PET-OMat-S (machine-learned potential) run on V₂B₃ (vanadium boride) [Cmcm, no. 63] finished: volume = 8.3 Å^3/atom [observed: volume = 8.41 Å³/atom (diffraction)]
PBEsol+D3(BJ) run on fluorite-type SiO2 [Fm-3m] (remark: doubtful: it includes the strain energy of another functional's geometry) finished: ΔE_f = -1.77 eV atom⁻¹ [observed: SiO2 (alpha quartz, P3121): formation enthalpy = -910.94 kJ/mol]
PBE0@PBE run on ordered K₀.₅Li₀.₅Ta₀.₅Nb₀.₅O₃ [R3, no. 146] finished: computed band gap = 5.19 eV
GGA-PBE run on Co-Li compound Co₂Li₁₁ [I4̄3m, no. 217] (remark: not the ground state) finished: net spin moment = 0.15 μB per atom
GGA-PBE run on HfSTe, 2D form finished: lowest optical-branch frequency at the BZ center (negative for an imaginary mode) = 88.18 1/cm
r²SCAN run on Mn-Fe compound MnFe₃ [Pm3̄m, no. 221], biaxially strained by +0.5% in the (001) plane (remark: doubtful) finished: DOS near E_F (about ±0.2 eV) = 1.480 states/eV per atom, mean magnitude of the group velocity on the Fermi surface = 2.898 10⁵ m/s
GGA-PBEsol run on Y-Fe compound YFe₃ [R3̄m, no. 166], biaxially strained by -1% in the (0001) plane finished: computed band gap = 0.00 eV
MACE-MPA-0 (machine-learned potential) run on Cu2AuSb [F-43m] finished: ΔE_f = 0.17 eV atom⁻¹
GFN1-xTB (tight binding) run on titanium nitride, -3% [001] uniaxial strain finished: E_strain = 6.982 meV/atom, σ_uniaxial (tensile > 0) = -8.707 GPa
MACE-MPA-0 (machine-learned potential) run on ordered HfSiSe₀.₅S₀.₅ [P4mm, no. 99], +0.5% [001] uniaxial strain finished: E_strain = 0.184 meV/atom, σ_uniaxial (tensile > 0) = 0.647 GPa
DFT-LDA run on V3B4 [Immm] finished: DOS near E_F (about ±0.2 eV) = 0.390 states/eV per atom
PET-OMat-S (machine-learned potential) run on L12 Pt₃Sc finished: polycrystalline longitudinal sound velocity = 4.324 km/s, transverse wave speed c_T in a polycrystalline solid = 2.243 km/s, θ_D^el = 296.4 K
GGA-PBEsol run on Ag₂AsBiK₄ [Amm2, no. 38] finished: lattice parameter along the a axis = 6.137 Å, length of lattice vector b = 10.29 Å, lattice parameter c = 8.087 Å, density = 4.267 g cm⁻³, mean nearest-neighbour distance = 3.013 Å, shortest Ag–neighbor distance in the first coordination shell = 2.524 Å
PET-OMat-S (machine-learned potential) run on Y₃Al₅N₈ (yttrium aluminum nitride) [Cm, no. 8] (remark: without LO-TO splitting) finished: highest phonon wavenumber at q = 0 (without LO–TO splitting) = 810 1/cm
bond-order (force field) run on gallium arsenide, biaxially strained by +1% in the (001) plane (remark: without LO-TO splitting) finished: highest phonon wavenumber at q = 0 (without LO–TO splitting) = 302 1/cm [observed: unstrained GaAs (F-43m): highest zone-centre phonon = 267.5 cm⁻¹ (zone-centre TO phonon)]
GGA-PBEsol run on ordered BaZr₀.₅Ti₀.₅O₃ [Fm3̄m, no. 225] (remark: without LO-TO splitting) finished: highest phonon wavenumber at q = 0 (without LO–TO splitting) = 770 1/cm
GGA-PBEsol run on Ni [Fm-3m] finished: θ_D^el = 507.9 K [observed: Debye temperature = 375 K (fcc, mean value)]
GGA-PBE run on stannite Cu2HgSiTe4 [I-42m] finished: computed band gap = 0.00 eV
PBEsol+D3(BJ) run on ordered AlP₀.₂₅As₀.₇₅ [Amm2, no. 38] finished: computed band gap = 1.13 eV
HSE run on BiSb₂ScTe₆, 2D form, biaxial in-plane strain ε = +1% (remark: doubtful) finished: E_vac − E_VBM = 5.16 eV
GGA-PBEsol run on ordered Mg₀.₅Zn₀.₅O [P3m1, no. 156] finished: volume = 11.9 Å^3/atom
MACE-MPA-0 (machine-learned potential) run on La2AlRuS6 [P4/mmm] (remark: without LO-TO splitting) finished: highest phonon wavenumber at q = 0 (without LO–TO splitting) = 380 1/cm
MS2 run on As₂BIn [P3m1, no. 156] finished: DOS near E_F (about ±0.2 eV) = 0.128 states/eV per atom
DFT-LDA run on B₂NP [R3m, no. 160], biaxially strained by +0.8% in the (112̄0) plane (remark: doubtful: the gap is so narrow that the bands may be crossed or inverted) finished: computed band gap = 0.14 eV
DFT-LDA run on Ti2O3 [R-3m] (remark: doubtful: it relaxed to a cell whose proportions differ from the given one's by over 8%) finished: computed band gap = 0.40 eV [observed: Ti2O3 (phase not stated): band gap = 0.2 eV (semiconducting phase below 390 K)]
GGA-PBE run on VTe2, sheet finished: net spin moment = 0.33 μB per atom
GGA-PBE run on cubic potassium hexabromostannate, (110) in-plane biaxial strain of -1.5%, no out-of-plane cell relaxation finished: mean nearest-neighbour distance = 2.893 Å, shortest Sn–neighbor distance in the first coordination shell = 2.638 Å, longest center-to-vertex distance in the Sn coordination polyhedron = 2.641 Å
DFT-LDA run on zinc blende Sn₀.₅Si₀.₅, biaxially strained by -4.5% in the (111) plane finished: computed band gap = 0.00 eV
LDA+U run on La3Tl [Pm-3m] finished: DOS near E_F (about ±0.2 eV) = 1.341 states/eV per atom, mean magnitude of the group velocity on the Fermi surface = 3.097 10⁵ m/s
GGA-PBEsol run on Ni-Cu-Al compound NiCu₂Al [P2/m, no. 10], biaxially strained by +1.2% in the (010) plane finished: lattice parameter along the a axis = 4.221 Å, length of lattice vector b = 2.672 Å, lattice parameter c = 4.347 Å, density = 7.441 g cm⁻³, mean nearest-neighbour distance = 2.498 Å, shortest Cu–neighbor distance in the first coordination shell = 2.498 Å
DFT-LDA run on Fe-Pt-Co compound Fe₆PtCo [P4/mmm, no. 123], biaxially strained by +3% in the (110) plane finished: computed band gap = 0.00 eV
PET-OMAD-S (machine-learned potential) run on Zn2STe [P3m1] finished: volume = 23.5 Å^3/atom